Calculated properties

Q: What does PBEsol give for perovskite KMgF3 (Pm-3m) (+1.6% biaxial strain in the (001) plane)?
A: The theoretical smallest direct gap is 7.258 eV.

Task: estimate the PBE result for Bi2O2S (P-3m1).
Answer: theoretical smallest direct gap 2.017 eV

Q: What does r²SCAN give for hexagonal Na3P (P63/mmc)?
A: The theoretical smallest direct gap is 0.961 eV.

Task: estimate the GW (G0W0 from PBE) result for BN (F-43m).
Answer: theoretical smallest direct gap 11.04 eV
Experimentally, BN (hexagonal layered, P63/mmc) has a smallest direct gap of 6.36 eV (film, 300 K, photocurrent excitation spectroscopy).

Task: estimate the HSE06@PBE result for MgHgS2 (P-4m2).
Answer: theoretical smallest direct gap 2.126 eV

Q: What does HSE06@PBE give for low quartz (SiO2) (+3% biaxial strain in the (0001) plane, other dimensions held)?
A: The theoretical smallest direct gap is 7.820 eV.
When unstrained SiO2 (P42/mnm) is measured, the optical gap is 8.75 eV (single crystal, 290 K, optical absorption threshold).

Q: What does GW (G0W0 from PBE) give for zinc-blende BeSe (F-43m)?
A: The theoretical smallest direct gap is 5.787 eV.
As measured, BeSe (F-43m) has a smallest direct gap of 5.5 eV (zincblende, direct gap at zone centre).

Q: What does HSE06 give for TiSiC2 (P3m1)?
A: The theoretical smallest direct gap is 1.731 eV.

Task: estimate the PBE result for LiScS2 (R-3m).
Answer: theoretical smallest direct gap 2.430 eV

Task: estimate the GW (G0W0 from PBE) result for Li2CuSb (F-43m) (+2% uniaxial strain along [111], other dimensions held).
Answer: theoretical smallest direct gap 1.262 eV

Q: What does GW (G0W0 from PBE) give for wurtzite ZnO (P63mc) (+1.5% uniaxial strain along [0001])?
A: The theoretical smallest direct gap is 1.743 eV.
In experiments on unstrained ZnO (adamantine, P63mc), the band gap is 3.3 eV (300 K).

Q: What does LDA give for brucite MgH2O2?
A: The theoretical smallest direct gap is 4.674 eV.

Task: estimate the HSE06@PBE result for fluorite-type SrCl2 (Fm-3m).
Answer: theoretical smallest direct gap 6.847 eV
Measurements on it find a band gap of 7.5 eV.

Q: What does PBEsol+D3(BJ) give for Al3NP2 (P3m1) (-0.8% biaxial strain in the (11-20) plane) (remark: doubtful: the gap is so narrow that the bands may be crossed or inverted)?
A: The theoretical smallest direct gap is 0.104 eV.

Q: What does LDA give for zinc-blende CdS (F-43m)?
A: The theoretical smallest direct gap is 0.844 eV.
Measurements on it find a band gap of 2.4 eV (zincblende, 300 K, direct).

Task: estimate the PBE0 result for AlBPSb (P3m1) (at 3 GPa).
Answer: theoretical smallest direct gap 2.802 eV

Task: estimate the HSE06@PBE result for LiF (Fm-3m) (+1.5% uniaxial strain along [001]).
Answer: theoretical smallest direct gap 11.31 eV
In experiments on unstrained LiF (Fm-3m), the band gap is 13.6 eV (direct, at zone centre).

Q: What does PBE0@PBE give for zinc-blende InP (-2.25% uniaxial strain along [001])?
A: The theoretical smallest direct gap is 1.922 eV.
Experiment gives unstrained InP (F-43m) a band gap of 1.34 eV (298 K).

Q: What does r2SCAN+SOC give for NaNCSe (R3m)?
A: The theoretical smallest direct gap is 3.728 eV.

Q: What does PBEsol give for rutile MgF2 (P42/mnm) (+2% uniaxial strain along [001])?
A: The theoretical smallest direct gap is 6.780 eV.
Experimentally, unstrained MgF2 (P42/mnm) has a band gap of 12.4 eV (reflectance).

Task: estimate the PBE result for GaBNP (P3m1) (+3% biaxial strain in the (0001) plane).
Answer: theoretical smallest direct gap 0.360 eV

Task: estimate the HSE06 result for NaInSe2 (R-3m).
Answer: theoretical smallest direct gap 2.177 eV

Task: estimate the GW (G0W0 from PBEsol) result for layered LiRhO2 (-3% biaxial strain in the (0001) plane).
Answer: theoretical smallest direct gap 2.648 eV

Q: What does MS2 give for cubic BaF2 (Fm-3m) (+1.5% uniaxial strain along [110])?
A: The theoretical smallest direct gap is 7.241 eV.
As measured, unstrained BaF2 (Fm-3m) has a smallest direct gap of 11.0 eV (far-UV reflectance).